First-principles data

Crystal; Symmetry; Case; Theory; Remark; Result; expt.
PbSn2HgTe4; Cmmm; -; DFT-PBEsol; -; calculated Eg 0.00 eV; -
Ca2Ni2O5; P4/mmm; -; DFT-HSE06; -; atomic volume 10.9 A^3/atom; -
Sr2CaMgCu4Sb4; C2/m; -0.5% equibiaxial strain in (001); DFT-PBEsol; -; "density of states N(E) averaged over approximately EF ± 0.4 eV 0.115 states/eV per atom; strain energy per atom 0.371 meV/atom; mean in-plane stress σ∥ (positive = tensile) -0.505 GPa"; -
SnSTe; F-43m; -; vdW-DF3-opt2; -; calculated Eg 0.00 eV; -
ErPdSb; F-43m; -; PET-OMat-S (machine-learned potential); -; formation energy per atom -1.10 eV/atom; -
MnCr4Ir4; Imm2; -; DFT-PBEsol; not the ground state; formation energy per atom -0.07 eV/atom; -
YSCl; Pmmn; -; r2SCAN+D3(BJ); doubtful; orientationally averaged effective hole mass (harmonic average) 0.514 m_0; -
TiV5Mo2; I4/mmm; -; DFT-HSE06; doubtful: it includes the strain energy of another functional's geometry; formation energy per atom -0.01 eV/atom; -
RuNi2Si4; R-3m; -; DFT-r2SCAN; -; atomic volume 13.3 A^3/atom; -
CsTaI6; C2/m; -; DFT-HSE06; -; "mass density 4.328 g/cm3; average nearest-neighbor distance ⟨dNN⟩ 2.902 angstrom; unit-cell parameter a 11.94 angstrom; lattice parameter b 8.632 angstrom; cell parameter along the c axis 9.875 angstrom; β angle of the conventional unit cell 125.8 deg"; -
CaLa2RhO6; R-3; -0.75% equibiaxial strain in (0001); DFT-r2SCAN; -; atomic volume 13.5 A^3/atom; -
Al4Ge4Te3S; Pm; -; r2SCAN+D3(BJ); -; "mass density 4.219 g/cm3; average nearest-neighbor distance ⟨dNN⟩ 2.472 angstrom; unit-cell parameter a 6.873 angstrom; lattice parameter b 3.982 angstrom; cell parameter along the c axis 11.91 angstrom; β angle of the conventional unit cell 100.9 deg"; -
C10H6O6; C2/c; at p = 6 GPa; optB88-vdW; -; calculated minimum direct band gap 1.984 eV; -
Na3ScCl6; R-3; -; DFT-PBEsol; -; bulk modulus B 24 GPa; -
PdAuGa2; P4/mmm; -; r2SCAN+SOC; -; atomic volume 15.6 A^3/atom; -
Co5Ti6; Immm; same cell size and shape as Co5Al6; HSEsol; -; density of states N(E) averaged over approximately EF ± 0.4 eV 0.654 states/eV per atom; -
1T-chromium ditelluride; -; same cell size and shape as NbTe2; DFT-HSE06; -; net magnetic moment μ 0.86 Bohr magnetons per atom; unstrained CrTe2 (P-3m1): saturation moment per atom 0.5667 μB
Au3Ag2Zn; Cmmm; -0.5% uniaxial deformation along [100]; PET-MAD-S 1.6 (machine-learned potential); -; "strain energy per atom 0.066 meV/atom; uniaxial stress (tension positive) -0.245 GPa"; -
CuTi2Sb3; P-4m2; -; r2SCAN+SOC; -; atomic volume 19.8 A^3/atom; volume 22.18 Å³/atom (diffraction)
V2Se3SH2; R3m; -; HSE06+D3; -; calculated Eg 1.57 eV; -
TaMo2; Fd-3m; same cell size and shape as TaCr2; DFT-r2SCAN; -; "average nearest-neighbor distance ⟨dNN⟩ 2.577 angstrom; average of the 6 shortest interatomic distances from the Mo site 2.437 angstrom"; -
W2C; P-31m; -1% biaxial strain in the (11-20) plane; MACE-MPA-0 (machine-learned potential); -; atomic volume 12.6 A^3/atom; -
carbon dioxide (CO2); Fm-3m; -; DFT-r2SCAN; doubtful: it includes the strain energy of another functional's geometry; relative total energy (P42/mnm phase taken as zero) 3885 meV/atom; -
Ti2ZrRuN4; P-6m2; -; DFT-PBEsol; -; atomic volume 10.2 A^3/atom; -
TiFe4In; F-43m; +0.8% equibiaxial strain in (111); PBEsol+DMFT; -; "largest screened d-shell local moment in the paramagnetic phase 1.119 Bohr magnetons; maximum equal-time d-shell moment 2.051 Bohr magnetons; quasiparticle mass renormalization 2.580"; -
fcc argon; -; -; HISS; -; calculated Eg 11.04 eV; band gap 14.2 eV (exciton series limit in absorption and reflection)
SrScAgTe3; Cmcm; -; DFT-r2SCAN; -; bulk modulus B 41 GPa; -
Mo3TaSe8; P-3m1; -; MS-B86bl; -; calculated Eg 0.00 eV; -
InSbF6; R-3; same cell size and shape as InAsF6; mBEEF; -; calculated minimum direct band gap 3.733 eV; -
La2Cu2AlGa5; Amm2; -1.2% uniaxial strain along [001]; r2SCAN+D3(BJ)-ATM; -; atomic volume 18.8 A^3/atom; -
PbHgTe2; C2/m; -; DFT-PBEsol; -; density of states N(E) averaged over approximately EF ± 0.4 eV 0.338 states/eV per atom; -
La2Ni4Sb2CN; C2/m; -1.5% uniaxial deformation along [010]; PET-OMAD-S (machine-learned potential); -; "strain energy per atom 1.630 meV/atom; uniaxial stress (tension positive) -2.171 GPa"; -